Calculated properties

Hg2STe4Zn3 [R3m]
functional: Stillinger-Weber (force field)
lowest ω_opt(Γ) (< 0 if imaginary): 26.43 cm⁻¹

PtAlSi [P4/nmm]
functional: r²SCAN
cell volume per atom: 16.3 Å³ per atom

LiMgNaS2 [I-4m2]
functional: LDA
remark: doubtful: it includes the strain energy of another functional's geometry
E_f: -1.31 eV/atom

Rb2MgCl2Br2 [I4/mmm]
functional: GGA-PBEsol
cell volume per atom: 30.1 Å³ per atom

Al3GaN4 [P-43m], at 10 GPa
functional: MVS
theoretical E_g: 4.10 eV
experiment: Al0.75Ga0.25N (alloy, wurtzite, P63mc): band gap = 5.25 eV (film, 300 K, deep-UV photoluminescence)

CuPb5Y [P4/mmm]
functional: GGA-PBEsol
remark: without LO-TO splitting
ω_max(Γ): 122 cm⁻¹

AlNi6Zr [P4/mmm], +3% biaxial strain in the (110) plane
functional: HSE
DOS near E_F (about ±0.2 eV): 0.515 states/eV per atom
strain energy: 21.39 meV/atom
mean biaxial stress (tension positive): 9.293 GPa

IrNi2PtSi2 [P4mm]
functional: HSE
theoretical E_g: 0.00 eV

CoRuY4 [I422]
functional: HSE
lowest ω_opt(Γ) (< 0 if imaginary): 59.89 cm⁻¹

Si2Sn3 [Imm2]
functional: LDA
DOS near E_F (about ±0.2 eV): 0.076 states/eV per atom

rhombohedral LiNbO3 [R3c], +2.4% uniaxial strain along [0001]
functional: r²SCAN
lattice parameter along the a axis: 5.107 angstrom
c-axis length: 14.22 angstrom
ρ_calc: 4.586 g/cc
average nearest-neighbor distance ⟨d_NN⟩: 1.911 angstrom
shortest O–neighbor distance in the first coordination shell: 1.875 angstrom
longest O bond length in the first coordination shell: 2.245 angstrom
experiment: unstrained LiNbO3 (R3c): a = 5.147, c = 13.856 Å (hexagonal axes), density = 4.64 g/cm³ (298 K)

AsKOSr2 [P4/mmm]
functional: WC
hole eff. mass (directional harmonic avg.): 0.272 m_0

L12-ordered Au3Cu, -2% biaxial strain in the (110) plane
functional: LDA
remark: doubtful: the k-mesh, or the interpolation on it, may be too coarse
DOS near E_F (about ±0.2 eV): 0.262 states/eV per atom
average v_F: 8.829 10⁵ m/s

MgPb2SSe2 [Imm2]
functional: HSE
cell volume per atom: 25.5 Å³ per atom

LiCa2AgBr6 [R3], on the lattice of LiCa2AgCl6
functional: HSE
theoretical E_g: 5.01 eV

Cr3Si-type Mo3Si
functional: GGA-PBEsol
cell volume per atom: 14.4 Å³ per atom
experiment: volume = 14.61 Å³/atom (diffraction)

GeSiTa2Ti2 [P4mm], +2.25% shear strain between [110] and [001]
functional: GGA-PBEsol
remark: without LO-TO splitting
ω_max(Γ): 419 cm⁻¹

MgS2SeSn2 [Immm]
functional: HSE
E_f: -0.68 eV/atom

CN2Nb3 [P-62m]
functional: GGA-PBEsol
cell volume per atom: 10.8 Å³ per atom

Al3Co2Mg [P4/mmm]
functional: GGA-PBEsol
DOS near E_F (about ±0.2 eV): 0.502 states/eV per atom
VRH shear modulus G: 37.40 GPa
Young's modulus (Voigt–Reuss–Hill average): 100.8 GPa
stiffness matrix element C11: 229.4 GPa
stiffness matrix element C12: 51.12 GPa
stiffness matrix element C13: 71.98 GPa

AlGaSi4Y4 [C2/m]
functional: GGA-PBEsol
cell volume per atom: 19.9 Å³ per atom

AgF6MgNa [P312]
functional: r2SCAN+SOC
remark: doubtful: a missing or small moment may come from starting with too little spin, or none
DOS near E_F (about ±0.2 eV): 1.123 states/eV per atom

Na5LiSb2 [P4/mmm]
functional: HSE
remark: doubtful: the cell and its end members may not have kept one structure
E_mix (ref. Li3Sb and Na3Sb, both Fm-3m): 59.41 meV/atom

LaY3Se8 [Cm]
functional: GGA-PBEsol
static relative permittivity: 13.9

F6NO2Pt [Cmmm], at 2 GPa
functional: TM
magnetic moment: 0.10 μB per atom

Co2Ge2TiZn [P-3m1]
functional: r²SCAN
E_f: -0.20 eV/atom

double perovskite Ba2CdO6W [Fm-3m]
functional: LDA
mean electronic dielectric constant ε_∞: 4.877
static refractive index n(0) averaged over directions: 2.208
n_e − n_o: 0.000

Sn4PbGeSi2 [I-4]
functional: LDA
bulk elastic modulus: 55 GPa

tetragonal HfO2, +1.8% shear strain between [001] and [110]
functional: GGA-PBEsol
strain energy: 0.369 meV/atom
τ_shear: 0.599 GPa

PbCd2Te3 [Pmn21]
functional: r²SCAN
E_f: -0.48 eV/atom

Be3HgS4 [P-43m]
functional: PET-OMAD-S (machine-learned potential)
VRH shear modulus G: 41.29 GPa
Young's modulus (Voigt–Reuss–Hill average): 106.7 GPa
maximum zone-centre phonon frequency ω_max of the modelled cell: 561.4 cm⁻¹
E_mix (ref. BeS and HgS, both F-43m): 88.59 meV/atom
Poisson's ratio (Hill): 0.292
polycrystalline longitudinal elastic wave velocity v_l: 5.624 km/s

Au5Cr [Cmmm], -0.75% biaxial strain in the (001) plane
functional: HSEsol
DOS near E_F (about ±0.4 eV): 0.212 states/eV per atom
maximum spin magnetic moment on a single atom: 4.068 μB
strain energy: 0.833 meV/atom
mean biaxial stress (tension positive): -1.068 GPa